{"formula": "cubic tin monophosphide", "xc": "PBE", "volume [Å³/atom]": 22.4}
{"formula": "1T'-tantalum(IV) telluride", "sg": "C2/m, No. 12", "case": "biaxially strained by -1.5% in the (001) plane", "xc": "rev-vdW-DF2", "volume [Å³/atom]": 25.7, "measured": "unstrained TaTe2 (C2/m): volume = 26.32 Å³/atom (diffraction)"}